Computed values

According to DFT-PBEsol, the neutral Sb_Sr defect in Sr2ScSbO6 (#87) (30-atom cell) (remark: doubtful) has a net spin moment of the cell of 0.500 μB and a largest spin moment on one atom of 0.111 μB.
According to DFT-r2SCAN, ZrAg2Si2 (#69) has a density of states within about 0.4 eV of the Fermi level of 0.296 states/eV per atom.
At the DFT-PBEsol level, a (100)-oriented film of La2Rh2Pd (about 9 Å thick (on the ordered crystal's own axes)) shows a lattice constant a of 5.608 Å, a lattice constant b of 8.135 Å, a mean distance to the nearest neighbour of 2.677 Å and a height between the outermost atoms of 7.126 Å.
At the evGW0@r2SCAN level, the Cd_Zn defect (site 2 of 4) in Zn8S7Se (#115) (12.5% Cd) shows a theoretical widest gap near the Fermi level of 3.107 eV and a theoretical gap between filled and empty levels of 3.107 eV.
At the TASK level, the Ba_Cs defect in Cs2AuH5 (#107) (1 in 8) (remark: doubtful: the moment doesn't fit the electron count, so bands are partly filled on this k-mesh) shows a net spin moment of the cell of 0.825 μB and a largest spin moment on one atom of 0.073 μB.
At the HISS level, the Fe_Ti defect in Ti3NbN4 (#221) (1 in 12) shows a spin polarisation near the Fermi level of -16.54 % and a largest spin moment on one atom of 3.532 μB.
According to DFT-r2SCAN, Li3Al2GaO6 (C2/m) (remark: doubtful: it includes the strain energy of another functional's geometry) has an energy of mixing from LiAlO2 and LiGaO2 in the R-3m structure of 8.527 meV/atom.
According to DFT-HSE06, the (001) surface of LaPtAl (Pnma) (3.9 Å film) has a theoretical band gap of 0.00 eV.
At the DFT-r2SCAN level, NbCoSi (#62) shows a volume of 13.2 Å³/atom.
According to DFT-r2SCAN, the Ni_Ag defect in CuAl2-type AgIn2 (1 in 8) has a lattice constant a of 6.851 Å, a lattice constant c of 5.600 Å, a mean distance from the doped site to its 10 nearest neighbours of 2.804 Å and a change in volume per atom of -2.421 %.
According to DFT (LDA), CuNiSbS3(010) (#19) (7.4 Å film) (remark: doubtful: the gap is so narrow that the bands may be crossed or inverted) has a theoretical smallest direct gap of 0.181 eV.
According to DFT-PBEsol, a neutral Pd vacancy (next to 2 Co, 8 Fe and 3 Pd) in Fe4CoPdNi2 (Pm) (48-atom cell) has a density of states within about 0.4 eV of the Fermi level of 0.876 states/eV per atom, a spin polarisation near the Fermi level of -55.55 %, a net spin moment of the cell of 84.86 μB and a largest spin moment on one atom of 2.844 μB.
According to ωB97X, BeHgGeSe4 (#82) has a theoretical widest gap near the Fermi level of 5.887 eV and a theoretical gap between filled and empty levels of 5.887 eV.
At the DFT-r2SCAN level, α-ZrSi (Pnma) shows an energy of formation of -0.99 eV/atom. Experiment gives it a formation enthalpy of -0.802 eV/atom (FeB type, 298 K).
At the r2SCAN+rVV10 level, the neutral Va_Ni defect in HfNiP (#62) (24-atom cell) shows a density of states within about 0.4 eV of the Fermi level of 0.442 states/eV per atom.
At the DFT-HSE06 level, Ra2AsI (#166) shows an energy of formation of -1.57 eV/atom.
According to DFT-r2SCAN, the (11-20) surface of PtNi2Cu3 (P3m1) (7.8 Å film) (remark: doubtful) has a work function of 4.56 eV.
At the DFT-r2SCAN level, HfTa4Sb4 (I4/m) shows a theoretical band gap of 0.00 eV.
According to DFT-PBEsol, the neutral Va_Al defect (site 1 of 2) in V12Al3Sn (#47) (32-atom cell, from the pure elements) has a defect formation energy of 3.58 eV.
According to DFT-PBEsol, the neutral Va_Ir defect in TaIrRh (#194) (36-atom cell, from the pure elements) has a defect formation energy of 2.65 eV.
At the r2SCAN+rVV10 level, Fe substituting for Mn in Ge2MnSe4 (R-3m) (1 in 4) shows a substitution energy of 1.25 eV.
At the DFT-PBEsol level, the (10-11) surface of KRuO3 (R-3m) (13.4 Å film) shows a work function of 3.25 eV.
At the DFT-r2SCAN level, W4MoSi10 (#12) shows a density of states within about 0.4 eV of the Fermi level of 0.097 states/eV per atom.
According to DFT-HSE06, BaMg2AgGa (I4mm) (remark: doubtful: it includes the strain energy of another functional's geometry) has an energy of formation of -0.25 eV/atom.
At the PBEsol+D3 level, the Sb_Te defect in CuInSTe (#9) (1 in 8) (remark: doubtful: it includes the strain energy of another functional's geometry) shows a substitution energy of 0.94 eV.
According to DFT-PBEsol, In3Ga2P2As3 (Cm) has a shear modulus (Hill average) of 34.34 GPa, a Young's modulus (Hill average) of 87.55 GPa, a Poisson's ratio (Hill average) of 0.275, a Vickers hardness (empirical estimate) of 5.186 GPa and a longitudinal speed of sound in a polycrystal of 4.621 km/s.
At the DFT-PBEsol level, Pb2HgS2I2 (#12) shows a bulk modulus of 22 GPa.
At the DFT-r2SCAN level, a neutral F vacancy in SrGeF6 (R-3) (32-atom cell) shows a largest shift of a host atom of 0.683 Å.
According to DFT-PBEsol, TaNb2W3(110) (#123) (4.5 Å film) has a surface energy of 3.05 J/m2.
According to HSE12, the Ag_Mg defect in Ca4MgAu (#216) (1 in 4) has a density of states within about 0.4 eV of the Fermi level of 0.640 states/eV per atom.
According to DFT-r2SCAN, the (110) surface of Ca5Pd4Ag (P4/mmm) (5.0 Å film) has a surface energy of 0.71 J/m2.
At the Hartree-Fock level, the neutral Va_N defect in CdHgC4N4S4 (#1) (28-atom cell) (remark: doubtful) shows a theoretical widest gap near the Fermi level of 7.995 eV. When undoped CdHgC4N4S4 (I-4) is measured, the band gap is 3.27 eV.